First-principles data

Task: estimate the HSEsol result for Br₂HK [P6₃/mmc, #194].
Answer: computed band-gap energy 5.62 eV

Measurements on Ge2Nb (P6222) find a band gap of 0 eV (CrSi2 type, metallic, no gap).
Q: What does HSE06 give for CrSi2-type Ge₂Nb?
A: The computed band-gap energy is 0.00 eV.

In the lab, O3Te (R-3c) shows an optical gap of 3.1 eV (at an unstated temperature, by diffuse reflectance).
Task: estimate the SOGGA11 result for O₃Te [Pnma, #62].
Answer: computed band-gap energy 1.28 eV

Q: What does HSE06 give for AsBaFeO₆ [P312, #149] (remark: not the ground state)?
A: The computed band-gap energy is 2.78 eV.

Q: What does WC give for Mn2B2Si [Cmmm] (-1.6% biaxial strain in the (001) plane)?
A: The computed band-gap energy is 0.00 eV.

Q: What does LDA give for ordered NaLiS₀.₅Se₀.₅ [P4mm, #99]?
A: The computed band-gap energy is 2.52 eV.

Task: estimate the GW (G0W0 from PBE) result for rock-salt CHf.
Answer: computed band-gap energy 0.00 eV

Task: estimate the HSE06 result for K3RbIn2Sb2 [Pm].
Answer: computed band-gap energy 0.54 eV